First-principles data

Q: What does r2SCAN give for MoSn3S6Se2 in C2/m (at 1 GPa)?
A: The d$_{max}$ from Sn to its first coordination shell is 2.695 Å and the ΔV/V$_{0}$ is -2.386 %.

Q: What does r2SCAN give for Ni$_{4}$In$_{5}$ in I4/mmm, tetragonal?
A: The calculated E$_{gap}$ is 0.00 eV.

When SrSe (Fm-3m) is measured, the volume is 30.23 Å³/atom (diffraction).
Task: estimate the WC result for CsCl-type SrSe in Pm-3m.
Answer: mean atomic volume 26.6 Å³ per atom

Task: estimate the r2SCAN result for VW$_{2}$Si$_{6}$ in Immm, orthorhombic.
Answer: d$_{max}$ from Si to its first coordination shell 2.667 Å

Q: What does PET-OMat-S (machine-learned potential) give for InGaNAs in Cm?
A: The softest optical mode frequency at q = 0 (negative if unstable) is 49.06 cm-1.

Task: estimate the SevenNet-0 (machine-learned potential) result for ordered K$_{0.5}$Li$_{0.5}$NbO$_{3}$ in R3, rhombohedral.
Answer: mean atomic volume 15.7 Å³ per atom

Task: estimate the HSE06+BSE result for Li3SeH in Pm-3m (+1% biaxial strain in the (111) plane, other dimensions held).
Answer: binding energy of the first direct exciton 0.347 eV, lowest dipole-allowed exciton energy 4.587 eV and n$_{BSE}$(589 nm) 2.617

Task: estimate the PBEsol result for FeCo$_{4}$Sn in C2/m, monoclinic.
Answer: average of the 14 shortest interatomic distances from the Sn site 2.744 Å

Q: What does r²SCAN+D3(BJ) give for S (sulphur) in Pnnm, orthorhombic (4.5 GPa)?
A: The directionally averaged hole effective mass (harmonic mean) is 0.994 m0.

Q: What does LDA give for Mg2GeO4 in I-42d?
A: The conduction-band effective mass is 0.35 m0.

Q: What does AM05 give for Ni$_{2}$AgCu$_{5}$ in Pmm2, orthorhombic (-3% strain applied along the [100] axis)?
A: The D(E) averaged from about 0.2 eV below to about 0.2 eV above E$_{F}$ is 0.510 states/eV per atom.

Q: What does SevenNet-l3i5 (machine-learned potential) give for SrScAg2Ga2 in P-3m1?
A: The arithmetic mean of the Voigt and Reuss shear moduli is 21.33 GPa, the modulus of elasticity (Hill average) is 56.40 GPa, the elastic tensor component C$_{11}$ is 106.6 GPa, the elastic tensor component C$_{12}$ is 55.75 GPa, the elastic tensor component C$_{13}$ is 30.49 GPa and the elastic tensor component C$_{33}$ is 60.53 GPa.

Task: estimate the r2SCAN result for Pb$_{2}$AlTaO$_{6}$ in P4/mmm, tetragonal (lattice fixed to that of Pb$_{2}$FeTaO$_{6}$).
Answer: calculated direct band gap 2.179 eV

Q: What does r2SCAN give for Mg2TiSiN4 in Pm?
A: The calculated E$_{gap}$ is 3.24 eV.

Q: What does r2SCAN give for MnNi$_{5}$ in Imm2, orthorhombic (remark: not the ground state; doubtful)?
A: The mean atomic volume is 11.0 Å³ per atom.

Experiment gives CuFeO2 (R-3m) a band gap of 1.5 eV (delafossite, indirect, approximate).
Task: estimate the PBEsol+DMFT result for delafossite CuFeO2 in R-3m.
Answer: calculated E$_{gap}$ 2.73 eV

Task: estimate the PBEsol result for Hf3Mn2Ag in P4/mmm (at 5 GPa).
Answer: D(E) averaged from about 0.2 eV below to about 0.2 eV above E$_{F}$ 0.779 states/eV per atom

Q: What does PBEsol0 give for C$_{4}$Se$_{6}$ in P2$_{1}$/c, monoclinic?
A: The calculated direct band gap is 2.468 eV.

Q: What does PBEsol give for Co$_{3}$NiCu$_{2}$ in P4mm, tetragonal?
A: The D(E) averaged from about 0.2 eV below to about 0.2 eV above E$_{F}$ is 0.985 states/eV per atom, the spin polarization near the Fermi level is -66.49 % and the maximum local spin moment is 1.607 μB.

Task: estimate the PET-MAD-S 1.6 (machine-learned potential) result for ordered Ba$_{0.25}$Sr$_{0.25}$Ca$_{0.5}$ZnGe in C2/m, monoclinic (remark: without LO-TO splitting).
Answer: highest phonon wavenumber at q = 0 (without LO–TO splitting) 221 cm-1

Task: estimate the r²SCAN+SOC result for MnPt$_{9}$Au$_{2}$ in P4/mmm, tetragonal (-1.5% equibiaxial strain in (100)).
Answer: net magnetization 0.40 Bohr magnetons per atom

Task: estimate the mBEEF result for NaLiAgF6 in P-31c (remark: doubtful: the average over energy may be far from the value at the Fermi level itself, and can even change the other way).
Answer: D(E) averaged from about 0.4 eV below to about 0.4 eV above E$_{F}$ 0.613 states/eV per atom

Q: What does r²SCAN+SOC give for K$_{2}$TaBr$_{6}$ in Fm$\bar{3}$m, cubic (+2.4% uniaxial deformation along [110], cell otherwise fixed)?
A: The D(E) averaged from about 0.2 eV below to about 0.2 eV above E$_{F}$ is 0.874 states/eV per atom.

Q: What does LMBJ give for MgLiCuGeSTe$_{3}$ in P1, triclinic?
A: The conduction-band effective mass is 0.50 m0.

Task: estimate the mBEEF result for CaAuAs in I4$_{1}$md, tetragonal.
Answer: D(E) averaged from about 0.2 eV below to about 0.2 eV above E$_{F}$ 0.276 states/eV per atom and energy difference ΔE with respect to the P$\bar{6}$m2 phase 41.09 meV atom⁻¹

Q: What does MVS give for SnCl$_{2}$F in I4/mmm, tetragonal (2 GPa)?
A: The conduction-band effective mass is 0.30 m0.

Task: estimate the vdW-DF-cx result for Mg3RuPd2Pb3 in P-62m.
Answer: D(E) averaged from about 0.2 eV below to about 0.2 eV above E$_{F}$ 0.482 states/eV per atom

Q: What does HSE06 give for Zr$_{4}$Pt$_{2}$NiPd in P1, triclinic (P1 ordering, 56% unlike pairs) (remark: doubtful: it includes the strain energy of another functional's geometry)?
A: The ΔH$_{f}$ is -0.94 eV/atom.

Q: What does HSE06 give for Cu2Ga3Sn in Cmmm?
A: The ΔH$_{f}$ is 0.11 eV/atom.

Measurements on NbSe2 (P-6m2) find a volume of 22.24 Å³/atom (diffraction).
Task: estimate the LDA result for NbSe$_{2}$ (niobium diselenide) in Pa$\bar{3}$, cubic.
Answer: mean atomic volume 20.6 Å³ per atom

Task: estimate the r2SCAN result for TiSe (titanium monoselenide) in Pnma, orthorhombic (-1.2% equibiaxial strain in (001)).
Answer: calculated E$_{gap}$ 0.00 eV

Task: estimate the MACE-MPA-0+D3(BJ) (machine-learned potential) result for CdMnS$_{2}$ in Cm, monoclinic.
Answer: mean atomic volume 23.2 Å³ per atom